Computed values

Formula  Symmetry  Case  Method  Remark  Result  expt.
MgSiAsP  I212121  thulium atom occupying a magnesium lattice site (Tm(Mg)), in the growth that favours it most  r2SCAN with HSE06 band edges  -  defect formation enthalpy with the Fermi energy at midgap 1.60 eV  -
orthorhombic SrIrO3  -  copper dissolved at low concentration  DFT (r2SCAN)  it replaces Ir; with a chemical potential of 0.0 eV for the replaced atom  ΔH_sol (elemental solute reference) -0.45 eV  -
Fe0.75Ni0.25Ta2O6  P42/mnm  random mixed crystal  r2SCAN+U  -  cell volume per atom 11.6 Å³/atom  -
Ba(AsF6)2  P1  Mo on As's site, site 1a at 0.49 0.54 0.26  r2SCAN+rVV10 with HSE06 band edges  -  zero-phonon line for electron capture in charge state +1 4.05 eV; relaxation energy for electron capture in charge state +1 1.22 eV; average phonon energy ⟨ħω⟩ for electron trapping at a defect of charge +1 58 meV; lower bound on the Huang–Rhys factor S for electron capture in charge state +1 21.0; classical energy barrier to non-radiative electron capture by the defect in charge state +1 1.64 eV; E_em (radiative e⁻ capture, initial charge +1) 2.83 eV  -
rutile (titanium dioxide)  -  chlorine atom occupying an oxygen lattice site (Cl(O))  hybrid DFT (HSE06)  further charges may be stable  PL band width W(300 K) for hole capture by the 0 state 0.63 eV  -
Ti3W(PO4)6  R3  vacancy on the oxygen sublattice (V(O)), site 9b at 0.02 0.82 0.05  hybrid DFT (HSE06)  further charges may be stable  (2+/1+) CTL above the VBM 2.86 eV; (2+/1+) CTL below the CBM 1.07 eV; (1+/0) CTL above the VBM 3.06 eV; (1+/0) CTL below the CBM 0.87 eV  -
zinc blende ZnSe  -  self-localized electron  DFT (r2SCAN)  no self-trapped carrier was found  E_trap 0.00 eV  -
calcium fluoride  Fm-3m  yttrium atom occupying a calcium lattice site complexed with an oxygen atom occupying a fluorine lattice site (Y(Ca)–O(F))  PBE0  -  (1+/0) CTL above the VBM 3.56 eV  -
indium aluminum phosphide (In3AlP4)  P-43m  (1 1 0) face, P-terminated, with 2 In beneath, from the bulk band edges  DFT (r2SCAN)  -  E_vac − E_CBM 3.83 eV  -
pyrochlore lutetium titanate  -  (1 1 0) face, terminated by half a plane of LuTi, with 2 O beneath  DFT (r2SCAN)  -  specific surface energy 1.07 J/m2  -
cesium dysprosium cadmium telluride (CsDyCdTe3)  Cmcm  (0 1 0) face, terminated by half a plane of Cs, with 2 Te beneath  r2SCAN+rVV10  4f levels left out  direction-averaged surface stress (tensile positive) 0.0 N/m  -
BaSb2Se4  P21/c  cobalt atom occupying an antimony lattice site (Co(Sb)), site 4e at 0.4 0.03 0.59  r2SCAN+rVV10 with HSE06 band edges  -  (1+/0) CTL above the VBM 0.11 eV; (1+/0) CTL below the CBM 1.53 eV; (0/1-) CTL above the VBM 0.33 eV; (0/1-) CTL below the CBM 1.31 eV; (1-/2-) CTL above the VBM 1.46 eV; (1-/2-) CTL below the CBM 0.18 eV  -
Ti-Nb-Pt compound Ti5NbPt2  P-4m2  (0 0 1) face, terminated by half a plane of Ti, with Ti2Pt beneath  DFT (r2SCAN)  -  direction-averaged surface stress (tensile positive) 2.6 N/m  -
IGZO  P2/m  nitrogen atom occupying an oxygen lattice site complexed with a lithium atom occupying a zinc lattice site (N(O)–Li(Zn)), an ordered alloy  hybrid DFT (HSE06)  N_O(+4) may not be converged  pair binding energy ((Li(Zn)–N(O))[3+] from Li(Zn)[1-] + N(O)[4+], positive means attraction) 0.93 eV  -
α-zinc molybdate  -  -  DFT (r2SCAN)  -  theoretical smallest valence-to-conduction band separation at the same k-point 3.97 eV  optical gap = 3.96 eV (roughly, as the cut-off of a 2 mm thickness, at an unstated temperature, by optical transmission, on a single crystal)
magnesium zirconate  R3c  (11-20) face, terminated by half a plane of O, with O, half a plane of O and Mg2Zr2 beneath  DFT (r2SCAN)  -  change in distance of the outermost O atoms from the slab midplane on relaxation -0.98 Å  -
rubidium gold uranium selenide (RbAuUSe3)  Cmcm  (1 3 0) face, Au-terminated, with Rb beneath  r2SCAN+rVV10  -  theoretical E_g(surface) 0.50 eV  -
barium diselenide  C2/c  (1 0 -1) face, Se-terminated, with Ba beneath, from the bulk band edges  r2SCAN+rVV10  -  E_vac − E_CBM 3.99 eV  -
cadmium zinc selenide (Cd3ZnSe4)  P-43m  (1 0 0) face, terminated by half a plane of Cd, with 2 Se beneath, from the bulk band edges  r2SCAN+rVV10  -  valence band maximum below the vacuum level 5.63 eV  -
BaCa6O(PO4)4  R-3m  (11-20) face, terminated by 2 Ca, with 4 O beneath, from the bulk band edges  hybrid DFT (HSE06)  -  valence band maximum below the vacuum level 5.04 eV  -
In6WO12  R-3  Mg on In's site, in the growth that favours it most  r2SCAN with HSE06 band edges  -  defect formation enthalpy with the Fermi energy at midgap 1.51 eV  -
strontium zirconium telluride (Sr2ZrTe4)  Pbam  (2 0 1) face, Sr-terminated, with Te beneath, from the bulk band edges  hybrid DFT (HSE06)  -  E_vac − E_CBM 3.45 eV  -
Mg2BrCl3  R-3m  chlorine on the bromine site (Cl(Br)), in the growth that favours it most  r2SCAN+rVV10 with HSE06 band edges  -  defect formation enthalpy with the Fermi energy at midgap 0.01 eV  -
TlCuHfS3  Cmcm  (010) surface, ending in Tl over 2 S  DFT (r2SCAN)  -  change in distance of the outermost Tl atoms from the slab midplane on relaxation -0.46 Å  -
strontium lanthanum indium oxide (SrLaInO4)  Pca21  lithium atom occupying a strontium lattice site (Li(Sr))  r2SCAN with HSE06 band edges  further charges may be stable  photoluminescence linewidth at 300 K for recombination of a conduction-band electron with the defect in charge state 0 0.63 eV  -
indium gallium arsenide (InGaAs2)  I-42d  -  r2SCAN+rVV10  -  nearest-neighbour bond length d(Ga–As) 2.45 Å; nearest-neighbour bond length d(In–As) 2.63 Å  -
sodium aurate  Cmcm  (1 1 0) face, Na-terminated, with 2 O beneath  DFT (r2SCAN)  -  direction-averaged surface stress (tensile positive) -0.5 N/m  -
bismuth platinum selenide (BiPtSe)  P213  neutral vacancy on the platinum sublattice (V(Pt)), Pt-rich  DFT (r2SCAN)  -  unrelaxed formation energy E_f 0.72 eV; change in net magnetisation 0.0 μB  -
Ca2TiO4  Pnma  (100) surface, ending in Ca over 2 O  DFT (r2SCAN)  -  change in distance of the outermost Ca atoms from the slab midplane on relaxation -0.29 Å  -
La4N2Se3  C2/c  (100) surface, ending in half a plane of Se over Se and La, from the bulk band edges  hybrid DFT (HSE06)  -  E_vac − E_CBM 3.64 eV  -
silver copper aluminum sulfide (AgCuAl2S4)  I-42m  vacancy on the copper sublattice (V(Cu)), in the growth that favours it most  r2SCAN with HSE06 band edges  -  defect formation enthalpy with the Fermi energy at midgap -0.49 eV  -
copper tungsten oxide (Cu2WO4)  P-1  sulfur atom occupying an oxygen lattice site (S(O)), site 2i at 0.13 0.66 0.6, in the growth that favours it most  r2SCAN with HSE06 band edges  -  defect formation energy at the valence band maximum (q = +1) 1.82 eV; defect formation energy at the valence band maximum (q = 0) 2.04 eV  -